First-principles data

yttria (Y2O3) [P42/nnm] by r²SCAN -> volumetric mass density 4.983 g/cm³, average nearest-neighbour interatomic distance 2.303 Å, lattice parameter a 5.320 Å, c 5.317 Å, shortest Y nearest-neighbor distance 2.303 Å [experiment: Y2O3 (cubic, Mn2O3 type, Ia-3): density = 5.01 g/cm³ (X-ray cell dimensions)]
cinnabar-type mercury(II) oxide by PBE+D3(BJ) -> volumetric mass density 10.62 g/cm³, lattice parameter a 3.649 Å, c 8.812 Å [experiment: density = 11.14 g/cm³ (trigonal), a = 3.577, c = 8.681 Å (trigonal)]
Co2PtPdSi4 [Pm] by GGA-PBEsol -> volumetric mass density 8.502 g/cm³, average nearest-neighbour interatomic distance 2.293 Å, lattice parameter a 5.282 Å, unit-cell edge length b 3.323 Å, c 5.917 Å, ∠(a, c) of the conventional cell 90.07 degrees
orthorhombic perovskite lanthanum scandate by GGA-PBEsol -> volumetric mass density 5.886 g/cm³, average nearest-neighbour interatomic distance 2.145 Å, lattice parameter a 5.767 Å, unit-cell edge length b 8.042 Å, c 5.641 Å, shortest Sc nearest-neighbor distance 2.086 Å [experiment: density = 5.786 g/cm³ (perovskite, from unit-cell volume), a = 5.791, b = 8.095, c = 5.68 Å (diffraction, on the paper's own axes)]
SnGeSb4S8 [P1] by GGA-PBE -> volumetric mass density 3.782 g/cm³, average nearest-neighbour interatomic distance 2.455 Å, lattice parameter a 5.741 Å, unit-cell edge length b 6.333 Å, c 11.86 Å, average S-site bond length (first coordination sphere) 2.894 Å
TiMoC2 [Pmm2] by GGA-PBEsol -> volumetric mass density 6.734 g/cm³, average nearest-neighbour interatomic distance 2.161 Å, lattice parameter a 2.768 Å, unit-cell edge length b 2.933 Å, c 5.097 Å, Ti-site bond length averaged over the 6 nearest neighbours 2.215 Å
cubic lutetium dihydride by GGA-PBE -> volumetric mass density 9.307 g/cm³, average nearest-neighbour interatomic distance 2.173 Å, lattice parameter a 5.017 Å, Lu-site bond length averaged over the 8 nearest neighbours 2.173 Å [experiment: density = 9.22 g/cm³ (fluorite), a = 5.033 Å (cubic fluorite-type, powder)]
cesium hexachlorohafnate (Cs2HfCl6) [Fm-3m], -1.5% biaxial strain in the (110) plane by GGA-PBEsol -> volumetric mass density 4.028 g/cm³, average nearest-neighbour interatomic distance 2.696 Å, distance from hafnium to the closest atom in its first coordination shell 2.436 Å, longest Hf–X distance (X = first-shell neighbor) 2.439 Å, out-of-plane strain ε⊥ for the (110) orientation 1.202 % [experiment: unstrained Cs2HfCl6 (Fm-3m): density = 3.9 g/cm³ (single crystal)]
Li2H2OS [Pm] by GGA-PBEsol -> volumetric mass density 1.656 g/cm³, average nearest-neighbour interatomic distance 1.422 Å, lattice parameter a 3.422 Å, unit-cell edge length b 3.615 Å, c 5.224 Å, ∠(a, c) of the conventional cell 96.94 degrees
KYTi2O6 [Amm2] by GGA-PBE -> volumetric mass density 4.375 g/cm³, average nearest-neighbour interatomic distance 2.014 Å, lattice parameter a 7.751 Å, unit-cell edge length b 5.541 Å, c 5.652 Å, Y-site bond length averaged over the 12 nearest neighbours 2.697 Å
In2Ga2N3F3 [R3] by LDA -> volumetric mass density 5.913 g/cm³, average nearest-neighbour interatomic distance 1.959 Å, lattice parameter a 5.472 Å, c 15.21 Å, N-site bond length averaged over the 4 nearest neighbours 2.026 Å
CoCdCr4O8 [F-43m] by r²SCAN (remark: not the ground state) -> volumetric mass density 5.481 g/cm³, average nearest-neighbour interatomic distance 2.000 Å, lattice parameter a 8.503 Å, Cd-site bond length averaged over the 4 nearest neighbours 2.114 Å